First-principles data

Vashishta (force field) predicts that indium phosphide ((001) biaxial strain, ε = +1.2%) has a volume of 26 Å^3/atom. In the lab, unstrained InP (F-43m) shows a volume of 25.03 Å³/atom (diffraction).

DFT (PBEsol) predicts that ordered W0.25Mo0.75O2 (No. 65) has a volume of 11 Å^3/atom.

DFT (PBEsol) gives Au2Nb3S6Te (P-62m) a volume of 19 Å^3/atom.

DFT (PBEsol) gives Ti2CaBaO6 (No. 44) ((100) biaxial strain, ε = -1%) a volume of 12 Å^3/atom.

MACE-MPA-0 (machine-learned potential) predicts that strontium cobalt tungstate (No. 225) (at 2 GPa) has a volume of 13 Å^3/atom. In experiments on Sr2CoWO6 (P21/c) at ambient pressure, the volume is 12.39 Å³/atom (diffraction).

AM05 predicts that PdHfSi (No. 62) has a volume of 16 Å^3/atom. Experiment gives PdHfSi (Pnma) a volume of 16.05 Å³/atom (diffraction).

GFN1-xTB (tight binding) predicts that ReMo3S8 (No. 187) ((0001) biaxial strain, ε = -3.6%) (remark: doubtful: it relaxed to a cell whose proportions differ from the given one's by over 8%) has a volume of 17 Å^3/atom.

PBEsol+D3(BJ) predicts that silver selenide (No. 224) (at 1 GPa) has a volume of 28 Å^3/atom. Experiment gives Ag2Se (P212121) at ambient pressure a volume of 19.80 Å³/atom (diffraction).

PET-OMat-S (machine-learned potential) gives ω-niobium (No. 191) a volume of 19 Å^3/atom. In experiments on Nb (Im-3m), the volume is 18.07 Å³/atom (diffraction).

DFT (PBE) predicts that Fe3CrCo2O8 (No. 166) ((0001) biaxial strain, ε = +1.5%) has a volume of 11 Å^3/atom.

DFT (PBE) gives trigonal tellurium a volume of 35 Å^3/atom. When it is measured, the volume is 33.94 Å³/atom (diffraction).

DFT (PBEsol) predicts that ScP2S4I (No. 123) has a volume of 24 Å^3/atom.

PET-OMat-S (machine-learned potential) gives B3Al3N5P (P3m1) a volume of 9 Å^3/atom.

MACE-MPA-0 (machine-learned potential) gives Hf4CP3 (No. 47) a volume of 16 Å^3/atom.

PET-MAD-S 1.6 (machine-learned potential) gives Sn5PbCa2 (No. 47) a volume of 27 Å^3/atom.

PET-OMat-S (machine-learned potential) predicts that In8Ag3Ni (No. 5) (+1% [001] uniaxial strain) has a volume of 22 Å^3/atom.